Calculated properties

We ran r2SCAN meta-GGA on RbZnInCl6 in P312, No. 149 and found that its hole mass (harmonic mean over directions) is 2.754 m_e, its shear modulus (Hill average) is 8.31 GPa, its Young's modulus (Hill average) is 21.92 GPa, its elastic constant C11 is 43.05 GPa and its elastic constant C12 is 20.23 GPa.

We ran r2SCAN+D3(BJ) on Sn2CdS3 in I4/mmm (I4mm order) and found that its volume is 23.1 Å³ per atom.

When C10H4Br2N4S4 in P2_1/c, No. 14 (at 2 GPa) is calculated with rVV10, the volume is 13.5 Å³ per atom. As measured, C10H4Br2N4S4 (P21/c) at ambient pressure has a volume of 15.41 Å³/atom (296 K, diffraction).

We ran PBEsol+SOC on CuAu-I-type PtMn and found that its largest spin moment on one atom is 3.419 μB and its largest orbital moment on one atom, in size is 0.041 μB. When PtMn (P4/mmm) is measured, the ordered moment is 4.3 μB (for Mn, atomically ordered).

We ran DFT (PBEsol) on KIn3Sb2Te2 in P-4m2, No. 115 and found that its lowest optical phonon at the zone centre (negative if imaginary) is 17.93 cm⁻¹.

We ran DFT (PBEsol) on Sn2As3O10 in Cm and found that its density of states within about 0.4 eV of the Fermi level is 0.179 states/eV per atom.

When ordered SrCd0.5Zn0.5OTe in P3m1, No. 156 is calculated with SCAN+rVV10, the mean electron mass is 0.22 electron masses.

We ran DFT-LDA on ScRhGeAl4 in P4/mmm, No. 123 and found that its calculated band gap is 0.00 eV.